According to r²SCAN+rVV10, Li₂SnBr₆ in R-3 has a calculated minimum vertical band gap in the presence of SOC of 2.38 eV.
At the r²SCAN level, AuInZrS₃ in Cmcm shows a calculated minimum vertical band gap in the presence of SOC of 0.49 eV.
At the r²SCAN level, Ac₃MoO₆Cl₃ in P6₃/m shows a calculated minimum vertical band gap in the presence of SOC of 2.79 eV.
According to r²SCAN+rVV10, AuICl4 in C2/c has a calculated minimum vertical band gap in the presence of SOC of 0.86 eV.
At the r²SCAN level, lanthanum hafnium oxynitride in I2₁2₁2₁ shows a calculated minimum vertical band gap in the presence of SOC of 3.08 eV. In the lab, LaHfO2N (Pnma) shows a band gap of 3.35 eV.
According to r²SCAN+rVV10, KTlHgCl₄ in P2₁/m has a calculated minimum vertical band gap in the presence of SOC of 3.25 eV.
According to r²SCAN+rVV10, Ca₃GeTe₄ in Pmn2₁ has a calculated minimum vertical band gap in the presence of SOC of 1.72 eV.
At the r²SCAN+rVV10 level, OsOF4 in P21/c shows a calculated minimum vertical band gap in the presence of SOC of 1.03 eV.
According to r²SCAN+rVV10, Rb₃SiPo₃ in C2/m has a calculated minimum vertical band gap in the presence of SOC of 1.38 eV.
At the r²SCAN+rVV10 level, CaAg₂SnSe₄ in I222 shows a calculated minimum vertical band gap in the presence of SOC of 0.68 eV.
At the r²SCAN+rVV10 level, Tl₅AcSe₄ in C2/m shows a calculated minimum vertical band gap in the presence of SOC of 1.22 eV.
According to r²SCAN+rVV10, SrSn5Se6 in C2/m has a calculated minimum vertical band gap in the presence of SOC of 0.16 eV.
According to r²SCAN, AcCrO₄Br in C2/m has a calculated minimum vertical band gap in the presence of SOC of 1.35 eV.
According to r²SCAN+rVV10, Ba₂HgS₃ in Pnma has a calculated minimum vertical band gap in the presence of SOC of 1.76 eV.
According to r²SCAN+rVV10, SbNSe in P2₁/c has a calculated minimum vertical band gap in the presence of SOC of 1.72 eV.
According to r²SCAN+rVV10, RaThSb₂ in R-3m has a calculated minimum vertical band gap in the presence of SOC of 0.41 eV.